First-principles data

NaBe2Zn2P3 (space group R3m), R3m order with 50% unlike pairs by r2SCAN → volume 16.5 Å3/atom
monoclinic ordered Cs0.5Na0.5O (space group C2/c) by HSE06 → volume 21.1 Å3/atom
orthorhombic B2 Pt2 Sr1 (space group Fddd) by r2SCAN → volume 16.1 Å3/atom
CdGeI4 (space group C2/m), at 8 GPa by rev-vdW-DF2 → volume 28.8 Å3/atom
Co3Ga2Ge2 (space group R-3m) by r2SCAN → volume 12.7 Å3/atom
In2Al4N3Sb3 (space group P3m1) by N12 → volume 18.3 Å3/atom
TaTiMn4B2 (space group Amm2), +1.6% uniaxial strain along [100] by r2SCAN (remark: doubtful) → volume 11.7 Å3/atom
orthorhombic As1 K1 O6 Ti2 (space group Amm2), at 6 GPa by r2SCAN → volume 11.6 Å3/atom
CsLaCdTe3 (space group Cmcm), +1.5% uniaxial strain along [100] by r2SCAN → volume 41.2 Å3/atom [experiment: unstrained CsLaCdTe3 (Cmcm): volume 39.28 Å³/atom (293 K, diffraction)]
trigonal Ag1 Bi2 Hg1 Sr2 (space group P3m1) by MACE-MPA-0 (machine-learned potential) → volume 32.2 Å3/atom
fluorite NpO2 by r2SCAN → volume 13.3 Å3/atom [experiment: volume 13.37 Å³/atom (diffraction)]
tetragonal Mg1 Mn2 Pt9 (space group P4/mmm) by PBEsol → volume 14.6 Å3/atom
cubic As1 Ba2 O6 Ta1 (space group Fm-3m) by PBEsol → volume 14.1 Å3/atom
TaRuCoCu (space group Pmmm) by SOGGA → volume 12.8 Å3/atom
B20 FeSi, +3% uniaxial strain along [110] by HSE06 → volume 10.7 Å3/atom
monoclinic As4 Mg1 Se8 (space group C2/m) by rev-vdW-DF2 → volume 25.1 Å3/atom